tantalum manganese aluminum carbide (Ta$_{2}$Mn$_{4}$Al$_{3}$C$_{3}$) (Cmcm, orthorhombic) by r2SCAN => ΔH$_{f}$ -0.3 eV atom⁻¹
AlZrMoS5 (R3m) by r2SCAN+rVV10 => ΔH$_{f}$ -1.3 eV atom⁻¹
YGa3Ge (C2/m) by r2SCAN => ΔH$_{f}$ -0.4 eV atom⁻¹
Ti3O5 (Cmcm) by HSE06 => ΔH$_{f}$ -3.1 eV atom⁻¹ [measured: Ti3O5 (C2/m): formation enthalpy = -2459 kJ/mol (298 K, Kubaschewski thermochemical tables)]
AgSbTe$_{3}$ (P6$_{3}$/mmc, hexagonal) by r2SCAN+rVV10 => ΔH$_{f}$ 0.1 eV atom⁻¹
Mn3MoN4 (P63/mmc) by r2SCAN => ΔH$_{f}$ -0.6 eV atom⁻¹
Fe$_{2}$SiO$_{4}$ (R3m, rhombohedral) by r2SCAN => ΔH$_{f}$ -2.0 eV atom⁻¹ [measured: Fe2SiO4 (fayalite, Pnma): formation enthalpy = -1479.9 kJ/mol, or -2.1912 eV/atom (298 K)]
sodium gallium chromium oxide (NaGaCr$_{2}$O$_{4}$) (P3m1, trigonal) by r2SCAN+U => ΔH$_{f}$ -2.1 eV atom⁻¹
InWO3 (P-1) by r2SCAN => ΔH$_{f}$ -1.9 eV atom⁻¹
ordered Rb$_{0.6}$Li$_{0.4}$I (Pnma, orthorhombic) by r2SCAN => ΔH$_{f}$ -1.6 eV atom⁻¹
Pt$_{2}$SeO$_{5}$ (P$\bar{1}$, triclinic) by r2SCAN+rVV10 => ΔH$_{f}$ -0.6 eV atom⁻¹
C11b NbSi2 (I4/mmm) by r2SCAN => ΔH$_{f}$ -0.4 eV atom⁻¹ [measured: NbSi2 (P6222): formation enthalpy = -32.1 kcal/mol (298 K)]
SnOS (P-3) by r2SCAN+rVV10 => ΔH$_{f}$ -1.1 eV atom⁻¹
calcium mercury fluoride (CaHg$_{2}$F$_{6}$) (P$\bar{3}$1m, trigonal) by r2SCAN => ΔH$_{f}$ -2.4 eV atom⁻¹
lithium scandium gallium hydride (LiSc$_{3}$Ga$_{2}$H$_{4}$) (P4/mmm, tetragonal) by r2SCAN => ΔH$_{f}$ -0.6 eV atom⁻¹
K2LiSb3O9 (Pnn2) by HSE06 => ΔH$_{f}$ -1.6 eV atom⁻¹
Mg3RuO5 (Cmcm) by r2SCAN => ΔH$_{f}$ -2.3 eV atom⁻¹
AgNiPd3Se4 (P21) by r2SCAN => ΔH$_{f}$ -0.3 eV atom⁻¹
MgMn2Pd3 (C2/m) by r2SCAN => ΔH$_{f}$ -0.6 eV atom⁻¹
NdInVN3 (Pca21) by r2SCAN => ΔH$_{f}$ -1.0 eV atom⁻¹
strontium oxide (SrO$_{2}$) (P1, triclinic) by r2SCAN => ΔH$_{f}$ -1.9 eV atom⁻¹ [measured: SrO2 (tetragonal, I4/mmm): formation enthalpy = -633.5 kJ/mol (298 K)]
HfO(NO$_{3}$)$_{2}$ (C2/c, monoclinic) by r2SCAN+rVV10 => ΔH$_{f}$ -1.3 eV atom⁻¹
CaNbO3 (Pnma) by PBEsol => ΔH$_{f}$ -2.9 eV atom⁻¹
FeHfNS2 (P321) by r2SCAN+rVV10 => ΔH$_{f}$ -1.2 eV atom⁻¹
niobium iridium telluride (NbIrTe$_{4}$) (Pmn2$_{1}$, orthorhombic), spin-unpolarized by r2SCAN+rVV10 => ΔH$_{f}$ -0.5 eV atom⁻¹
FePdPt (I4mm) by r2SCAN => ΔH$_{f}$ -0.2 eV atom⁻¹
Pb$_{5}$(PO$_{4}$)$_{2}$(P$_{2}$O$_{7}$) (R$\bar{3}$m, rhombohedral) by r2SCANh => ΔH$_{f}$ -2.0 eV atom⁻¹
magnesium nickel manganese oxide (MgNiMnO$_{4}$) (Cmmm, orthorhombic) by r2SCAN+U => ΔH$_{f}$ -2.0 eV atom⁻¹
Y$_{3}$HfPt$_{4}$PbBi$_{3}$ (I222, orthorhombic) by r2SCAN => ΔH$_{f}$ -1.1 eV atom⁻¹
GeS (P63mc) by r2SCAN => ΔH$_{f}$ -0.2 eV atom⁻¹ [measured: GeS (orthorhombic, Pnma): formation enthalpy = -69 kJ/mol]
holmium gallium bromide (HoGaBr$_{6}$) (P2$_{1}$/c, monoclinic) by r2SCAN+rVV10 => ΔH$_{f}$ -1.5 eV atom⁻¹
ThTi2Fe9 (R-3m) by r2SCAN => ΔH$_{f}$ -0.1 eV atom⁻¹